Simulation summary

Al3Cu2Co2 in I4mm
functional: MS-B86bl
magnetization M: 0.15 μB per atom

WTa2B6 in R-3m, uniaxial [11-20] strain of +2%
functional: MS-PBEl
density of states within about 0.2 eV of the Fermi energy: 0.368 states/eV per atom
E_strained − E_unstrained: 5.291 meV/atom
axial stress under uniaxial loading (tensile positive): 9.291 GPa

HfZr4SiN2 in P-6m2, under biaxial strain of +2.4% in the (0001) plane, other dimensions fixed
functional: MACE-MPA-0 (machine-learned potential)
E_strained − E_unstrained: 19.72 meV/atom
average of the two in-plane principal stresses (tension taken as positive): 7.661 GPa

TaV2Nb2Si10 in I4/mmm, at 2.5 GPa
functional: r2SCAN meta-GGA
lattice parameter a: 3.195 Å
unit cell dimension c: 40.02 Å
D_calc: 6.093 g/cm^3
mean nearest-neighbor separation: 2.561 Å
shortest V–neighbor distance in the first coordination shell: 2.537 Å
distance from vanadium to the furthest atom in its first coordination sphere: 2.583 Å

C12H36Cl12O6S6Tc3 in P-1, pressure: 3 GPa
functional: r2SCAN meta-GGA
remark: doubtful
hole effective mass (harmonic mean over directions): 4.562 m₀

Ga6AsBi5 in R3
functional: PET-OMAD-S (machine-learned potential)
min. optical phonon freq. at Γ (imag. as negative): 27.70 cm⁻¹

Ga3Y in Pm-3m
functional: r2SCAN meta-GGA
density of states within about 0.2 eV of the Fermi energy: 0.384 states/eV per atom
⟨vF⟩: 8.062 10⁵ m/s

PbMg2Se2Te in Cmc2_1
functional: PET-MAD-S 1.6 (machine-learned potential)
remark: doubtful: it relaxed to a cell whose proportions differ from the given one's by over 8%
Voigt–Reuss–Hill shear modulus: 8.08 GPa
E_VRH: 22.32 GPa
Poisson's ratio from the Hill-averaged bulk and shear moduli: 0.381
longitudinal acoustic velocity (polycrystalline average): 2.971 km/s
polycrystalline shear wave velocity: 1.304 km/s
ΘD (elastic): 138.8 K

Ga4SbAs3 in Cm
functional: B3LYP
calculated minimum direct band gap: 0.763 eV
observed: GaAs0.75Sb0.25 (alloy, F-43m): band gap 1.08 eV (film, 300 K, photoemission)

SrRu2Se6 in P-31m
functional: PBEsol+DMFT
calculated bandgap: 0.00 eV

zinc polonide in F-43m
functional: DFT (PBEsol)
bulk modulus: 43 GPa

Y3AgPd2Si2Ge in Amm2, +3% uniaxial strain along [100]
functional: r2SCAN meta-GGA
density of states within about 0.2 eV of the Fermi energy: 0.536 states/eV per atom
E_strained − E_unstrained: 4.969 meV/atom
axial stress under uniaxial loading (tensile positive): 2.774 GPa

CF5NS2 in P-1, at 6 GPa
functional: sX-LDA
calculated bandgap: 4.00 eV

SnCa2SiP4 in I-4
functional: PET-OMAD-S (machine-learned potential)
atomic volume: 23.3 Å³/atom

HgBr3 in C2
functional: vdW-DF2
remark: doubtful: it relaxed to a cell whose proportions differ from the given one's by over 8%
formation energy: -0.62 eV/atom

V3C2 in Cmcm
functional: rev-vdW-DF2
remark: doubtful: it includes the strain energy of another functional's geometry
formation energy: -0.59 eV/atom

TaTiO4 in Pnc2
functional: HSE06 hybrid DFT
largest local magnetic moment (spin contribution): 0.878 μB

SnHgRb2Se4 in I-42m
functional: r2SCAN meta-GGA
min. optical phonon freq. at Γ (imag. as negative): 35.75 cm⁻¹

NdLuO2 in R-3m
functional: SevenNet-0 (machine-learned potential)
Voigt–Reuss–Hill shear modulus: 53.23 GPa
E_VRH: 138.0 GPa
C11: 199.5 GPa
C12: 107.5 GPa
C13: 63.87 GPa
C33: 164.2 GPa

SnPdNiY2 in Imm2
functional: r2SCAN+rVV10
density of states within about 0.2 eV of the Fermi energy: 0.552 states/eV per atom

Co12LaB6 in R-3m
functional: HSE06 hybrid DFT
calculated bandgap: 0.00 eV

ZnCd3Mg2O6 in P2/m
functional: DFT (PBEsol)
atomic volume: 11.8 Å³/atom

Mo2WS5Te in P3m1
functional: rev-vdW-DF2
formation energy: -0.84 eV/atom

C32H34N2O2S2 in P-1, pressure: 3 GPa
functional: SCC-DFTB+LJ (tight binding)
remark: doubtful
electron effective mass m*: 5.98 m₀

AuCu3-type Tl3Y in Pm-3m
functional: r2SCAN meta-GGA
density of states within about 0.4 eV of the Fermi energy: 0.501 states/eV per atom
largest normal-mode wavenumber at the simulation cell's Brillouin-zone center: 133.5 cm⁻¹

AuHf3N in Pm-3m
functional: r2SCAN+D3(BJ)-ATM
formation energy: -1.02 eV/atom

dhcp aluminum, under biaxial strain of +2.25% in the (0001) plane, other dimensions fixed
functional: DFT (PBEsol)
min. optical phonon freq. at Γ (imag. as negative): 79.89 cm⁻¹

Ti4N3 in I4/mmm, pressure: 10 GPa
functional: DFT (PBEsol)
density of states within about 0.2 eV of the Fermi energy: 0.514 states/eV per atom

C6H14N2O10 in P-1
functional: r2SCAN+D3(BJ)
atomic volume: 8.2 Å³/atom
observed: volume 8.50 Å³/atom (93 K, diffraction)

AuFe in Pm-3m
functional: WC
remark: not the ground state
magnetization M: 1.48 μB per atom

CdCu2SiTe4 in Ama2, [100], [010] shear strain component = +4.5%
functional: r2SCAN meta-GGA
calculated bandgap: 0.51 eV

CdLi4N2 in C2/m, under biaxial strain of +2.4% in the (0001) plane, other dimensions fixed
functional: PBE0-1/3
strong-absorption edge at α = 10 × 10⁴ cm⁻¹: 4.069 eV
reflectivity R(λ = 589 nm): 15.67 %
refractive index n (λ = 589 nm): 2.311
refractive index n (λ = 193 nm): 1.920
k (193 nm): 1.260